When Pt at the Mg position (PtMg) in bridgmanite (MgSiO3) (1 in 8) is calculated with HSE06, the theoretical maximum gap around the Fermi energy is 2.914 eV, the theoretical electronic gap between occupied and empty levels is 2.914 eV, the total spin magnetic moment of the cell is 2 μB and the largest local spin magnetic moment μ_spin is 1.286 μB. When undoped MgSiO3 (enstatite, Pbca) is measured, the band gap is 8.8 eV (300 K, normal-incidence specular reflectance).
When monoclinic uranium palladium sulfide UPd2S4 in C2/c is calculated with HSE06 (remark: doubtful), the theoretical maximum gap around the Fermi energy is 1.548 eV.
When Mg at the Au position (MgAu) (next to 2 S) in triclinic BaAu2SiS3Se in P1 (25% Mg) is calculated with PBEsol, the theoretical maximum gap around the Fermi energy is 1.011 eV and the theoretical electronic gap between occupied and empty levels is 0.000 eV.
We ran SOGGA on monoclinic calcium vanadium oxide CaV2O6 in C2/m and found that its theoretical maximum gap around the Fermi energy is 2.811 eV and its theoretical electronic gap between occupied and empty levels is 2.811 eV.
We ran PBEsol on AuBiOSe in P21 and found that its theoretical maximum gap around the Fermi energy is 0.811 eV and its theoretical electronic gap between occupied and empty levels is 0.811 eV.
When Co at the Mg position (CoMg) in ilmenite-type MgGeO3 in R-3 (12.5% Co) is calculated with PBEsol (remark: doubtful), the theoretical maximum gap around the Fermi energy is 0.980 eV. In the lab, undoped MgGeO3 (Pbca) shows an optical gap of 5.68 eV (polycrystal, 295 K, diffuse reflectance).
When I at the Br position (IBr) in tetragonal Cs2SCl4Br2 in I4/mmm (1 in 8) is calculated with HSE06, the theoretical maximum gap around the Fermi energy is 2.531 eV and the theoretical electronic gap between occupied and empty levels is 2.531 eV.
We ran HSE06 on Br at the Se position (BrSe) (next to 2 Ti and 1 Zr) in a sheet of ordered Hf0.25Zr0.25Ti0.5Se2 (1 in 32) (remark: doubtful: a missing or small moment may come from starting with too little spin, or none) and found that its theoretical maximum gap around the Fermi energy is 0.768 eV and its theoretical electronic gap between occupied and empty levels is 0.000 eV.
When M'-YTaO4 is calculated with GW (G0W0 from r2SCAN), the theoretical maximum gap around the Fermi energy is 6.046 eV and the theoretical electronic gap between occupied and empty levels is 6.046 eV. When YTaO4 (P2/c) is measured, the optical gap is 5.1 eV (at an unstated temperature, from absorption and luminescence, on a powder).
We ran PBEsol on Li at the Zn position (LiZn) (site 1 of 3) in monoclinic ordered Mg0.5Zn0.5S0.5Se0.5 in Cm (1 in 9) and found that its theoretical maximum gap around the Fermi energy is 2.069 eV and its theoretical electronic gap between occupied and empty levels is 0.000 eV.
When a neutral Kr interstitial defect (Kr_i) in trigonal RbLiTeCl6 in P312 (27-atom cell) is calculated with DD-r2SCANH, the theoretical maximum gap around the Fermi energy is 5.200 eV and the theoretical electronic gap between occupied and empty levels is 5.200 eV.
We ran Hartree-Fock on Bi at the Te position (BiTe) (site 2 of 2) in tetragonal ordered Ba0.5Sr0.5AgTeF in P4mm (1 in 8) and found that its theoretical maximum gap around the Fermi energy is 3.298 eV and its theoretical electronic gap between occupied and empty levels is 0.000 eV.
We ran LDA on a neutral Ga monovacancy (VGa) (site 2 of 4) in triclinic InGa4BP6 in P1 (24-atom cell) and found that its theoretical maximum gap around the Fermi energy is 0.411 eV and its theoretical electronic gap between occupied and empty levels is 0.000 eV.
When a neutral B-on-Ga antisite (site 1 of 2) in GaBP2 in P3m1 (32-atom cell) is calculated with evGW0@r2SCAN, the theoretical maximum gap around the Fermi energy is 1.119 eV and the theoretical electronic gap between occupied and empty levels is 1.119 eV.
When a neutral P monovacancy (VP) (site 4 of 6) in monoclinic ordered Ga0.875Al0.125P in Pm (32-atom cell) is calculated with PBE0, the theoretical maximum gap around the Fermi energy is 1.104 eV, the theoretical electronic gap between occupied and empty levels is 1.060 eV, the total spin magnetic moment of the cell is 1 μB and the largest local spin magnetic moment μ_spin is 0.165 μB.
When Cd5Hg3Te8 in P-4 is calculated with HSE06, the theoretical maximum gap around the Fermi energy is 0.876 eV and the theoretical electronic gap between occupied and empty levels is 0.876 eV.
We ran DD-RSH-CAM on Sc at the Mo position (ScMo) (5-fold site) in triclinic TlMo2O2Cl7 in P-1 (1 in 8) and found that its theoretical maximum gap around the Fermi energy is 1.514 eV, its theoretical electronic gap between occupied and empty levels is 1.494 eV and its total spin magnetic moment of the cell is 5 μB.
We ran HSE06 on Lu at the Ti position (LuTi) in anatase (TiO2) (1 in 10) and found that its theoretical maximum gap around the Fermi energy is 3.052 eV, its theoretical electronic gap between occupied and empty levels is 0.000 eV, its total spin magnetic moment of the cell is 0.988 μB and its largest local spin magnetic moment μ_spin is 0.162 μB. In the lab, undoped TiO2 (anatase, I41/amd) shows a band gap of 3.23 eV.
We ran HSE06 on a neutral Cu monovacancy (VCu) in monoclinic yttrium copper sulfide YCuS2 in P21/c (32-atom cell) and found that its theoretical maximum gap around the Fermi energy is 2.316 eV and its theoretical electronic gap between occupied and empty levels is 0.000 eV.
When Cl at the O position (ClO) in trigonal barium tantalum rhodium oxide BaTaRhO6 in P312 (16.7% Cl) is calculated with HISS (remark: doubtful), the theoretical maximum gap around the Fermi energy is 2.770 eV.
We ran HSE06 on trigonal ordered Cd0.75Hg0.25Se0.75Te0.25 in P3m1 and found that its theoretical maximum gap around the Fermi energy is 0.510 eV and its theoretical electronic gap between occupied and empty levels is 0.510 eV.
We ran DD-RSH-CAM on As at the In position (AsIn) in tetragonal cadmium indium oxide CdIn2O4 in I41/amd (1 in 8) and found that its theoretical maximum gap around the Fermi energy is 2.017 eV and its theoretical electronic gap between occupied and empty levels is 2.017 eV.
We ran HSE06 on Hf substituting for Ba in Ba2LaTaO6 in R-3 (12.5% Hf) and found that its theoretical maximum gap around the Fermi energy is 3.973 eV and its theoretical electronic gap between occupied and empty levels is 1.193 eV.
When a neutral Se monovacancy (VSe) (site 5 of 5) in trigonal titanium tin selenide TiSn4Se10 in P-3m1 (45-atom cell) is calculated with r2SCAN+D3(BJ), the theoretical maximum gap around the Fermi energy is 0.339 eV and the theoretical electronic gap between occupied and empty levels is 0.339 eV.
When a neutral Mg vacancy (next to 4 S) in Mg3Cd3S5Te in Cm (36-atom cell) is calculated with r2SCAN+rVV10 (remark: doubtful: the moment doesn't fit the electron count, so bands are partly filled on this k-mesh), the theoretical maximum gap around the Fermi energy is 1.907 eV and the theoretical electronic gap between occupied and empty levels is 0.000 eV.
We ran DSH on As at the P position (AsP) (site 4 of 4) in orthorhombic indium gallium phosphide In2GaP3 in Pmm2 (1 in 12) and found that its theoretical maximum gap around the Fermi energy is 1.498 eV and its theoretical electronic gap between occupied and empty levels is 1.498 eV.
We ran B1WC on a neutral K monovacancy (VK) (next to 1 Sb) in tetragonal K2Ca2SbBi in P4mm (24-atom cell) (remark: doubtful: the run may have ended in a false, metastable or unconverged electronic or spin state) and found that its theoretical maximum gap around the Fermi energy is 1.534 eV, its total spin magnetic moment of the cell is 0.499 μB and its largest local spin magnetic moment μ_spin is 0.052 μB.
We ran HSE06 on chalcopyrite CdGeP2 in I-42d and found that its theoretical maximum gap around the Fermi energy is 1.720 eV and its theoretical electronic gap between occupied and empty levels is 1.720 eV. Experimentally, CdGeP2 (I-42d) has a band gap of 1.72 eV (chalcopyrite, 300 K, direct, undoped).
We ran HSE06 on Ir at the Ga position (IrGa) in wolframite-type GaTaO4 (12.5% Ir) and found that its theoretical maximum gap around the Fermi energy is 3.327 eV and its theoretical electronic gap between occupied and empty levels is 3.327 eV. Experimentally, undoped GaTaO4 (P2/c) has a band gap of 4.61 eV (powder, diffuse reflectance).
When Al substituting for Cd (site 3 of 4) in Cd4ZnSeTe4 in Cm (8.33% Al) is calculated with HSE06, the theoretical maximum gap around the Fermi energy is 1.448 eV and the theoretical electronic gap between occupied and empty levels is 0.000 eV.
When a neutral O monovacancy (VO) (site 2 of 5) in tetragonal ordered Hf0.5Zr0.5O2 in I41md (48-atom cell) is calculated with r2SCAN+D3(BJ)-ATM, the theoretical maximum gap around the Fermi energy is 2.873 eV and the theoretical electronic gap between occupied and empty levels is 1.421 eV.
We ran PBEsol+D3(BJ) on monoclinic SiS2 in P21/c and found that its theoretical maximum gap around the Fermi energy is 2.948 eV and its theoretical electronic gap between occupied and empty levels is 2.948 eV.